* tetragonal Mg₂Ge₅ZnO₈ [P4mm]: r²SCAN+rVV10 (remark: doubtful: two programs disagree under rev-vdW-DF2) lattice constant c 15.62 Å
* tetragonal Hf₅Zn [P4/mmm]: DFT-PBEsol density 13.11 g/cm³, mean distance to the nearest neighbour 2.978 Å, lattice constant a 3.146 Å, lattice constant c 12.25 Å, mean distance from the Hf site to its 12 nearest neighbours 3.085 Å
* rhombohedral Hf₂Zr₂NbN₅ [R3̄m], lattice parameters set to Hf₂Ti₂NbN₅ values: TM (remark: doubtful) density of states within about 0.2 eV of the Fermi level 0.345 states/eV per atom
* orthorhombic VFe₂Sn₃ [Cmmm]: PET-OMat-S (machine-learned potential) volume 19 Å³/atom
* rhombohedral In₂Ga₂AsSb₃ [R3̄m]: hybrid DFT (HSE06) energy of formation 0.0 eV/atom
* monoclinic AuTlI₄ [C2/m], pressurized to 1 GPa: DFT (LDA) volume 34 Å³/atom
* tetragonal Ir₅Ag [P4/mmm]: DFT (LDA) density of states within about 0.2 eV of the Fermi level 0.856 states/eV per atom
* changchengite (IrBiS), under uniaxial strain of -2.4% in the [001] direction: TASK (remark: doubtful) hole mass (harmonic mean over directions) 0.390 m_e
* orthorhombic CoNi [Pmma], pressurized to 20 GPa: DFT-PBEsol bulk modulus 329 GPa
* orthorhombic CoIrNiAl [Pmmm]: PBEsol+DMFT largest lasting moment of a d shell in the paramagnet 0.710 μB, largest instantaneous moment of a d shell 1.567 μB, mass enhancement of the quasiparticles 1.750
* VTa5C6 [C2/m], on the lattice of VZr5C6: DFT (r2SCAN) mean distance to the nearest neighbour 2.301 Å, mean distance from the Ta site to its 6 nearest neighbours 2.313 Å
* La2MoO6 [I-42m]: DFT-PBEsol computed smallest direct gap 3.638 eV; vs measured: band gap 3.65 eV (powder, absorption edge from reflection spectrum)
* triclinic NaHg₂GaS₄ [P1]: HSE12s (remark: doubtful: it includes the strain energy of another functional's geometry) energy relative to the I-42m order 27.06 meV/atom
* trigonal TaNbInSi [P3̄m1]: DFT (r2SCAN) density of states within about 0.2 eV of the Fermi level 0.576 states/eV per atom, shear modulus (Hill average) 60.32 GPa, Young's modulus (Hill average) 156.4 GPa, elastic constant C11 178.9 GPa, elastic constant C12 82.95 GPa, elastic constant C13 115.1 GPa
* hexagonal LuHI₂ [P6₃/mmc], under uniaxial strain of +1.6% in the [112̄0] direction: rev-vdW-DF2 computed smallest direct gap 2.995 eV
* tetragonal RuRhCo₂Al₄ [I4/mmm]: SevenNet-l3i5 (machine-learned potential) energy of formation -0.8 eV/atom
* tetragonal Ta₄Mo₃W [P4/mmm], lattice parameters set to Ta₄Nb₃W values: PBEsol+DMFT largest lasting moment of a d shell in the paramagnet 0.101 μB, largest instantaneous moment of a d shell 1.744 μB, mass enhancement of the quasiparticles 1.056
* Ta7Pt6 [R-3m]: DFT-PBEsol bulk modulus 270 GPa
* RuIrNi3Al5 [Cm]: DFT (r2SCAN) density of states within about 0.2 eV of the Fermi level 0.482 states/eV per atom
* orthorhombic Ti₂PdCuGa₄ [Amm2], lattice parameters set to Ti₂PdAuGa₄ values: DFT (r2SCAN) computed band gap 0.0 eV
* tetragonal K₂MnBr₄ [I4/mmm]: hybrid DFT (HSE06) (remark: not the ground state) volume 34 Å³/atom
* K3Rb3H4F2 [C2]: r²SCAN+D3(BJ)-ATM+SOC computed smallest direct gap 4.131 eV
* tetragonal Sr₂RhFeSi₂ [P4̄m2]: DFT-PBEsol density of states within about 0.2 eV of the Fermi level 0.736 states/eV per atom
* hexagonal Ag₆NiO₄ [P6₃mc]: PBE+U volume 15 Å³/atom